Calculated properties

According to revPBE, Reuss's bound, as under hydrostatic pressure, hexagonal La2O3 in P-3m1 has a bulk modulus B_0 of 103 GPa. Experimentally, La2O3 (P-3m1) has a bulk modulus of 113 GPa (powder, high-pressure equation of state).
At the optB88-vdW level, monoclinic Ni3Sn4 in C2/m shows a bulk modulus B_0 of 97 GPa.